Within DFT-r2SCAN, LiGdO$_{2}$ (Pnma) (remark: without LO-TO splitting) is found to have a maximum zone-center phonon frequency (no LO-TO splitting) of 662 cm⁻¹.

NiO (Fm-3m) was studied in r²SCAN+U (remark: without LO-TO splitting), where its maximum zone-center phonon frequency (no LO-TO splitting) equals 395 cm⁻¹. As measured, it has a highest zone-centre phonon of 399 cm⁻¹ (at room temperature, by infrared reflectivity, on a single crystal).

Pd3S2 (R32) was studied in DFT-r2SCAN (remark: without LO-TO splitting), where its maximum zone-center phonon frequency (no LO-TO splitting) equals 282 cm⁻¹.

Mg2FeH6 (Fm-3m) was studied in DFT-r2SCAN (remark: without LO-TO splitting), where its maximum zone-center phonon frequency (no LO-TO splitting) equals 1971 cm⁻¹. As measured, Mg2FeH6 (Fm-3m) has a highest zone-centre phonon of 1873 cm⁻¹ (Raman and inelastic neutron scattering).

SrCr$_{2}$P$_{2}$ (I4/mmm) was studied in DFT-r2SCAN (remark: without LO-TO splitting), where its maximum zone-center phonon frequency (no LO-TO splitting) equals 349 cm⁻¹.

Within DFT-r2SCAN, Nb2Rh2GaSb (I-42d) (remark: without LO-TO splitting) is found to have a maximum zone-center phonon frequency (no LO-TO splitting) of 250 cm⁻¹.

Within DFT-r2SCAN, rhombohedral Ag₆RuF₁₂ (R3̄) (remark: without LO-TO splitting) is found to have a maximum zone-center phonon frequency (no LO-TO splitting) of 572 cm⁻¹.

CaRhIn (Pnma) was studied in DFT-r2SCAN (remark: without LO-TO splitting), where its maximum zone-center phonon frequency (no LO-TO splitting) equals 199 cm⁻¹.

La$_{3}$Rh$_{4}$Ge$_{4}$ (Immm) was studied in DFT-r2SCAN (remark: has imaginary modes; without LO-TO splitting), where its maximum zone-center phonon frequency (no LO-TO splitting) equals 248 cm⁻¹.

Within r²SCAN+U, monoclinic RbFeCl₃ (C2/c) (remark: without LO-TO splitting) is found to have a maximum zone-center phonon frequency (no LO-TO splitting) of 288 cm⁻¹.

Cu$_{2}$MnSnTe$_{4}$ (I$\bar{4}$2m) was studied in r²SCAN+rVV10 (remark: without LO-TO splitting), where its maximum zone-center phonon frequency (no LO-TO splitting) equals 208 cm⁻¹.

Within r²SCAN+rVV10, C$_{12}$H$_{8}$CdN$_{10}$S$_{2}$ (Aea2) (remark: without LO-TO splitting) is found to have a maximum zone-center phonon frequency (no LO-TO splitting) of 3261 cm⁻¹.